Calculated properties

We ran HSE06+D3 on tetragonal aluminum thiophosphate (space group I-4) and found that its mean atomic volume is 21.1 Å3/atom. As measured, AlPS4 (P222) has a volume of 23.99 Å³/atom (diffraction).
When triclinic Sn8In32PbS31 (space group P1) is calculated with HSEsol, the mean atomic volume is 26.4 Å3/atom.